First-principles data

At the LDA level, KLiTe (P4/nmm) (+1.5% biaxial strain in the (001) plane) shows a calculated lowest direct band-gap energy E_dir of 2.576 eV.

According to HSE06@PBE, SnSi2 (Imm2, #44) has a calculated energy band gap of 0.8 eV.

At the PBEsol level, Li6S2HI (C2, #5) (+3% (001) biaxial strain, out-of-plane dimension fixed) shows a m_e* of 0.47 mₑ.

According to PBEsol, CuS (P42/mmc) has an electronic density of states near the Fermi level (within about 0.2 eV) of 0.382 states/eV per atom and a Fermi velocity averaged over the Fermi surface of 6.384 10⁵ m/s.

According to PBEsol, Mg5Pb (R32, #155) has a volumetric mass density of 3.905 g/cm³, a mean NN distance of 3.185 Å, an a of 5.570 Å, a unit-cell edge length c of 15.61 Å and an average distance from the Pb site to its 12 nearest neighbors of 3.209 Å.

At the PET-MAD-S 1.6 (machine-learned potential) level, HfZr6CN6 (Cm, #8) (biaxially strained by +0.75% in the (100) plane) shows an average volume per atom of 12 Å³ per atom.

According to PBE, a 2D slab of SnSe (biaxial in-plane strain ε = +1.5%) has an electron affinity χ of 3.5 eV.

According to LDA, Sr2MnO4 (I4/mmm) (+1.12% shear strain between [100] and [001]) (remark: doubtful) has a m_e* of 0.39 mₑ.

At the PBE level, NaBaHfBiO6 (P4/nmm, #129) shows an enthalpy of formation of -2.2 eV per atom.

At the LDA+U level, CuCrO2 (C2/m, #12) shows a maximum local spin moment of 2.842 μB. Measurements on CuCrO2 (R-3m) find an ordered moment of 2.8 μB (single crystal, for Cr, 5 K, neutron diffraction).

At the LDA level, TiSnS3Se (P3m1, #156) (biaxially strained by -4.5% in the (0001) plane) shows an E_strained − E_unstrained of 49.63 meV/atom and an average in-plane stress (tensile positive) of -9.296 GPa.

At the r2SCAN level, IrCu2Al3 (Cmmm, #65) (biaxially strained by +3.6% in the (001) plane) shows an average volume per atom of 14 Å³ per atom.

At the LDA level, WBiI (P-6m2, #187) (remark: doubtful: it includes the strain energy of another functional's geometry) shows an enthalpy of formation of 0.5 eV per atom.

According to PBE, Cs2AuInI6 (P4/mmm) has an electronic density of states near the Fermi level (within about 0.2 eV) of 0.119 states/eV per atom.

At the rigid-ion Morse (force field) level, Co2SiO4 (Fd-3m) (+1% biaxial strain in the (001) plane) shows an average volume per atom of 10 Å³ per atom. As measured, unstrained Co2SiO4 (Pnma) has a volume of 10.54 Å³/atom (diffraction).

According to MS2, HfTiW2Mo2 (Imm2, #44) has an electronic density of states near the Fermi level (within about 0.2 eV) of 0.485 states/eV per atom.

At the PET-OMat-S (machine-learned potential) level, zinc-blende GaBi (-1.6% [001] uniaxial strain) shows an average volume per atom of 34 Å³ per atom.

According to revPBE, TaMoS4 (P-6m2, #187) (remark: doubtful: it includes the strain energy of another functional's geometry) has an enthalpy of formation of -0.8 eV per atom.

According to LDA, CsLiClI (R3m, #160) has an average volume per atom of 31 Å³ per atom.

According to r2SCAN, SnSi3O8 (P2/m, #10) (Pm configuration) has a calculated energy band gap of 3.9 eV.

At the PBEsol level, YNbO4 (P2/c, #13) (+2% (010) biaxial strain, out-of-plane dimension fixed) shows an ε_s of 19.

According to SCAN, a 2D slab of Ga4Se3S (biaxial in-plane strain ε = +1%) has an electron affinity χ of 3.8 eV.

At the PBEsol level, BiFeO3 (R3m, #160) (at 16 gigapascals) shows a relative volume variation of -10.10 %.

According to rev-vdW-DF2, PbSnO3 (P4mm, #99) (using the PbTiO3 cell parameters) has a calculated lowest direct band-gap energy E_dir of 2.938 eV. Experiment gives unstrained PbSnO3 (Fd-3m) a band gap of 2.8 eV (powder, UV-vis diffuse reflectance).